Calculated properties

| compound | symmetry | case | lab value | functional | remark | result |
|---|---|---|---|---|---|---|
| Hf3Ga3Al2 | Pmmm | - | - | GGA-PBEsol | without LO-TO splitting | highest-frequency Γ mode without LO–TO splitting 305 cm⁻¹ |
| CO2 | P42/mnm | - | CO2 (Pa-3): volume = 14.82 Å³/atom (150 K, diffraction) | DFT-LDA | - | mean atomic volume 11.6 Å3/atom |
| tetragonal WO$_{3}$ | P4/ncc | +1.2% uniaxial strain parallel to [100] | unstrained WO3 (P4/ncc): volume = 13.74 Å³/atom (diffraction) | SevenNet-l3i5 (machine-learned potential) | - | mean atomic volume 14.5 Å3/atom |
| AlB2-type VB$_{2}$ | P6/mmm | (0001) plane strained biaxially by -2.4%, remaining dimensions unchanged | - | GGA-PBEsol | - | DOS near E$_{F}$ (about ±0.2 eV) 0.385 states/eV per atom; Fermi-surface average of v$_{F}$ 5.155 10⁵ m/s; strain energy per atom 24.15 meV per atom; mean in-plane stress σ$_{∥}$ (positive = tensile) -22.34 GPa |
| NbSc$_{2}$Mg$_{2}$ | I4/mmm | - | - | GGA-PBEsol | - | DOS near E$_{F}$ (about ±0.2 eV) 0.972 states/eV per atom |
| Ni$_{2}$PtMo$_{6}$ | P-3m1 | - | - | GGA-PBEsol | - | mean atomic volume 14.4 Å3/atom |
| Ba2TlSbO6 | R-3 | - | - | PET-OMAD-S (machine-learned potential) | doubtful: the cell is unstable against strain in DFT | second-order elastic constant C$_{11}$ 152.4 GPa; second-order elastic constant C$_{12}$ 131.6 GPa; second-order elastic constant C$_{13}$ 79.20 GPa; second-order elastic constant C$_{33}$ 196.9 GPa; second-order elastic constant C$_{44}$ 25.37 GPa |
| Fe$_{3}$MnP$_{4}$ | Pmm2 | - | - | PBEsol+DMFT | - | largest long-lived d-shell local moment in the paramagnetic state 0.463 Bohr magnetons; largest instantaneous d-electron local moment 1.926 Bohr magnetons; m*/m$_{band}$ 1.391 |
| Zn$_{4}$Pd$_{3}$Mn | P4/mmm | (001) plane strained biaxially by +1% | - | MACE-MPA-0 (machine-learned potential) | - | strain energy per atom 0.465 meV per atom; mean in-plane stress σ$_{∥}$ (positive = tensile) 0.563 GPa |
| Cd$_{6}$Mo | Fm-3m | - | - | vdW-DF-cx | - | net magnetic moment μ 0.02 μB/atom |
| LaB$_{4}$C$_{4}$ | P-6m2 | - | - | PET-OMAD-S (machine-learned potential) | - | mean atomic volume 12.8 Å3/atom |
| Ni$_{2}$ZrSi$_{2}$ | I4/mmm | (100) plane strained biaxially by +2%, remaining dimensions unchanged | - | r2SCAN meta-GGA | - | average nearest-neighbour interatomic distance 2.407 Å; minimum distance from Si to its nearest neighbors 2.277 Å; largest Si–ligand distance in the first coordination shell 2.374 Å |
| WS$_{2}$ | Pa-3 | - | WS2 (C7, P63/mmc): density = 7.5 g/cm³ | r2SCAN+rVV10 | - | crystal density 8.075 g/cm³; average nearest-neighbour interatomic distance 2.416 Å; unit-cell parameter a 5.886 Å; shortest interatomic distance involving W 2.416 Å |
| VNbTi$_{2}$Si$_{4}$ | Pmmm | - | - | WC | - | calculated E$_{gap}$ 0.00 eV |
| CuFeGe | Cmcm | keeping the FeCuSi lattice | - | GGA-PBEsol | - | calculated E$_{gap}$ 0.00 eV |
| Fe$_{2}$RuTi$_{3}$Ge$_{3}$ | Ima2 | - | - | GGA-PBE | - | unit-cell parameter a 7.095 Å; cell length b 11.00 Å; length of lattice vector c 6.507 Å |
| Sc4AsTeSeS | Imma | Imma order with 100% unlike pairs | - | AM05 | - | DOS near E$_{F}$ (about ±0.4 eV) 0.462 states/eV per atom |
| Zn$_{2}$CdSTe$_{2}$ | C222 | (001) plane strained biaxially by -2% | - | GGA-PBEsol | - | DOS near E$_{F}$ (about ±0.2 eV) 0.017 states/eV per atom; strain energy per atom 5.084 meV per atom; mean in-plane stress σ$_{∥}$ (positive = tensile) -1.743 GPa |
| hcp Ni | P63/mmc | - | Ni (fcc, Fm-3m): ordered moment = 0.6 μB (for Ni, 0 K, neutron diffraction) | rev-vdW-DF2 | - | DOS near E$_{F}$ (about ±0.2 eV) 2.051 states/eV per atom; Fermi-surface average of v$_{F}$ 2.082 10⁵ m/s; spin polarisation in the vicinity of the Fermi level -83.29 %; largest on-site spin moment 0.618 Bohr magnetons |
| ZrPbPI | R3m | - | - | DFT-LDA | - | DOS near E$_{F}$ (about ±0.2 eV) 0.661 states/eV per atom; Fermi-surface average of v$_{F}$ 2.288 10⁵ m/s |
| BiLa$_{6}$Se$_{8}$ | Fm-3m | - | - | PET-OMat-S (machine-learned potential) | - | G$_{VRH}$ 27.30 GPa; Young's modulus E in the Hill approximation 69.57 GPa; second-order elastic constant C$_{11}$ 130.1 GPa; second-order elastic constant C$_{12}$ 11.91 GPa; second-order elastic constant C$_{44}$ 15.32 GPa; Poisson's ratio (Hill) 0.274 |
| SnHg$_{4}$Se$_{5}$ | R-3m | - | - | TASK | doubtful | DOS near E$_{F}$ (about ±0.2 eV) 0.238 states/eV per atom |
| BiAsTe$_{3}$ | P2$_{1}$/m | - | - | PET-OMat-S (machine-learned potential) | - | ΔH$_{f}$ -0.08 eV atom⁻¹ |
| Hf$_{3}$Si$_{5}$Ge | C2 | - | - | PET-MAD-S 1.6 (machine-learned potential) | - | lowest optical-branch frequency at the BZ center (negative for an imaginary mode) 98.69 cm⁻¹ |